First-principles data

| formula | symmetry | system | method | remark | result | experimental value |
|---|---|---|---|---|---|---|
| Sc4COCl4 | - | sheet | PBEsol | - | work function φ 4.35 eV | - |
| tetragonal cesium sodium iron fluoride CsNa2Fe2F7 | I4/mmm | - | PBE+U | - | volume 15.3 Å³/atom | - |
| Ga6Te3Se2S | - | 2D slab, +6% uniaxial strain along the shortest lattice vector | PBE0 | doubtful | ionisation energy 6.39 eV | - |
| orthorhombic strontium lanthanum manganese oxide Sr2LaMn3O7 | Pmmm | - | PBE+U | - | volume 14.5 Å³/atom | - |
| hexagonal lithium bromide | P63/mmc | (10-10) biaxial strain, ε = -3% | PBE | - | E_strained − E_unstrained 7.089 meV/atom; mean in-plane normal stress in the tension-positive convention -1.866 GPa | - |
| monoclinic titanium vanadium oxide TiVO4 | Pc | - | r²SCAN | doubtful: it includes the strain energy of another functional's geometry | ΔHf -2.96 eV/atom | - |
| α-Bi2SeO5 | - | - | SevenNet-l3i5+D3(BJ) (machine-learned potential) | - | volume 16.0 Å³/atom | volume = 15.91 Å³/atom (293 K, diffraction) |
| hexagonal MoSeTe | P-6m2 | +1.5% axial strain in the [1-100] direction | optB88-vdW | - | volume 24.5 Å³/atom | - |
| Cd2SnZnO4 | Pm | +2.4% biaxial strain in the (001) plane | MACE-MPA-0+D3(BJ) (machine-learned potential) | - | E_strained − E_unstrained 5.899 meV/atom; mean in-plane normal stress in the tension-positive convention 2.569 GPa | - |
| hexagonal sodium magnesium arsenide NaMgAs | P63/mmc | - | HSE06@PBE | - | calculated band gap 1.06 eV | - |
| trigonal V8Mn2CGe6 | P-31m | - | PBE | - | maximum spin magnetic moment on a single atom 1.130 μ_B | - |
| trigonal GaInPSb | P3m1 | - | PBEsol | without LO-TO splitting | highest optical phonon frequency at Γ 327 1/cm | - |
| tetragonal intermetallic Ni3Cu | I4/mmm | - | PBEsol | - | net magnetization 0.42 μ_B/atom | - |
| orthorhombic GaB3N3As | Pmm2 | - | HSE06@PBE | - | calculated minimum direct energy gap 1.595 eV | - |
| trigonal TaSi5C6 | P3m1 | (0001) biaxial strain, ε = +2% | GFN1-xTB (tight binding) | - | density of states N(E) averaged over approximately EF ± 0.4 eV 0.218 states/eV per atom; E_strained − E_unstrained 12.20 meV/atom; mean in-plane normal stress in the tension-positive convention 8.136 GPa | - |
| tetragonal hafnium oxide | P42/nmc | -2% axial strain in the [001] direction | PBE | - | E_strained − E_unstrained 4.565 meV/atom; uniaxial stress (tension positive) -6.030 GPa | - |
| HfTaC2 | R-3m | - | vdW-DF-cx | doubtful: it includes the strain energy of another functional's geometry | ΔHf -0.95 eV/atom | - |
| tetragonal ordered Sn0.25Si0.25Ge0.5 | I-42d | (001) biaxial strain, ε = -1% | HSE06@PBE | - | calculated minimum direct energy gap 1.082 eV | - |
| cubic calcium carbide CaC6 | Pm-3m | - | MACE-MPA-0 (machine-learned potential) | - | frequency of the lowest Γ-point optical mode (negative values denote imaginary frequencies) -370.1 1/cm | - |
| trigonal Ga2NP | P3m1 | - | PET-OMat-S (machine-learned potential) | - | volume 16.1 Å³/atom | - |
| monoclinic NiMnCl2Br2 | C2/m | - | rVV10 | - | net magnetization 1.17 μ_B/atom | - |
| rhombohedral ordered Ga0.5Al1.5O3 | R3 | -3% axial strain in the [0001] direction | WC | - | calculated band gap 4.44 eV | Ga0.5Al1.5O3 (alloy, R-3c): band gap = 7.88 eV (film, XPS energy-loss onset) |
| brookite (titanium dioxide) | - | +1.6% biaxial strain parallel to (010), zero out-of-plane strain | optB88-vdW | - | calculated band gap 2.40 eV | unstrained TiO2 (brookite, Pbca): band gap = 3.0 eV |
| monoclinic chromium platinum telluride CrPtTe4 | P2/m | P = 2 GPa | rev-vdW-DF2 | - | volume 24.6 Å³/atom | - |
| orthorhombic ordered Ge0.625Si0.375 | Pmm2 | - | TPSS | - | calculated band gap 0.53 eV | - |
| bismuth telluride | - | 2D slab, ε_biax = -0.5% in plane | PBE0@PBE | - | calculated band gap 2.08 eV | - |
| monoclinic silver copper oxide AgCuO2 | C2/m | -3% biaxial strain parallel to (001), zero out-of-plane strain | PBE | doubtful | E_strained − E_unstrained 16.13 meV/atom; mean in-plane normal stress in the tension-positive convention -5.793 GPa | - |
| tetragonal VLaO2S | P4/mmm | - | PET-OMat-S (machine-learned potential) | not the ground state; without LO-TO splitting | highest optical phonon frequency at Γ 470 1/cm | - |
| monoclinic Sb4Ga4P5As3 | Cm | - | PBE | - | volume 25.4 Å³/atom | - |
| tetragonal intermetallic Ti2PtCu | P4/mmm | - | LDA (VWN) | - | density of states N(E) averaged over approximately EF ± 0.2 eV 1.277 states/eV per atom | - |
| ZnSn3S4 | R-3m | - | PBE | - | lattice parameter a 4.006 angstrom; c 39.38 angstrom; crystallographic density Dx 5.004 g/cm^3; avg. NN distance rNN 2.808 angstrom | - |
| cubic potassium hexafluoropalladate(IV) | Fm-3m | - | LDA (VWN) | - | calculated minimum direct energy gap 2.095 eV | - |